First-principles data

With GGA-PBEsol, we obtain for a neutral Ga vacancy in Ga2Al2GeO8 (C2/m) (26-atom cell, from the pure elements) a defect formation energy of 9.53 eV. Calculations on the (010) surface of MgZn2O3 (Imm2) (19.6 Å film) with HSE06 yield a computed smallest direct gap of 3.152 eV. Measurements on MgZn2O3 (alloy, P63mc) find a band gap of 3.99 eV (film, optical transmission). Calculations on the point defect O_{N} in willemite-II silicon nitride (12.5% O) with RPBE yield a computed widest gap near the Fermi level of 3.213 eV and a computed gap between filled and empty levels of 0.000 eV. When undoped Si3N4 (amorphous) is measured, the band gap is 5.0 eV (298 K). Calculations on lithium iron arsenide (#129) with GGA-PBEsol yield a lattice constant a of 3.742 Å and a lattice constant c of 6.099 Å. In experiments on LiFeAs (P4/nmm), a = 3.76 Å. Calculations on the neutral point defect Ge_{Si} (site 1 of 5) in Si5C3Ge2 (#8) (30-atom cell, from the pure elements) with GGA-PBEsol (remark: doubtful: it includes the strain energy of another functional's geometry) yield a defect formation energy of 0.56 eV. With rSCAN, we obtain for Cd4Te3Se (#215) (remark: doubtful: it includes the strain energy of another functional's geometry) an energy of formation of -0.59 eV/atom. With LDA, we obtain for nickel(001) surface (6.9 Å film) a work function of 5.08 eV. In experiments on the (001) surface of Ni (Fm-3m), the work function is 5.22 eV ((001) face). With GGA-PBE, we obtain for Nb2VTaO10 (#6) an energy of formation of -2.56 eV/atom.